First-principles data

cubic PtZnIn [F-43m] by SCAN → volume 19.0 Å³/atom
AgCuO2 [Pmmm] by r²SCAN → volume 12.8 Å³/atom; vs lab value: AgCuO2 (R-3m): volume = 12.39 Å³/atom (diffraction)
Pd3FeAg2 [P4/mmm] by r2SCAN+rVV10 → volume 15.1 Å³/atom
cubic Au2In [Fd-3m] by HISS → volume 20.2 Å³/atom
tetragonal Pd5SnSe2 [I4/mmm], under biaxial strain of -3% in the (001) plane by r2SCAN+D3(BJ) → volume 17.3 Å³/atom
tetragonal MgCuZnCdSe4 [I-4], external pressure of 2 GPa by PBEsol → volume 23.2 Å³/atom
rhombohedral Ni6In5Sn [R32] by PET-OMAD-S (machine-learned potential) → volume 17.0 Å³/atom
cubic Ca2AgIn [Fm-3m] by r2SCAN+SOC → volume 26.7 Å³/atom
trigonal MgSnSeO6 [P312] by PBEsol → volume 11.1 Å³/atom
rhombohedral La2CoSn [R3m], under biaxial strain of +1.6% in the (11-20) plane by vdW-DF3-opt1 → volume 25.0 Å³/atom
Cd3Hg2Se5 [R3m] by Stillinger-Weber (force field) → volume 27.9 Å³/atom
tetragonal MgSn4SeTe4 [I4mm] by AM05 → volume 29.4 Å³/atom